In experiments on V2CGe (P63/mmc) at ambient pressure, the resistivity is 21 μΩ cm (295 K).
Task: estimate the r2SCAN result for V2CGe in P63/mmc (at 9 GPa).
Answer: electron-phonon resistivity at 300 K 23.5 uOhm cm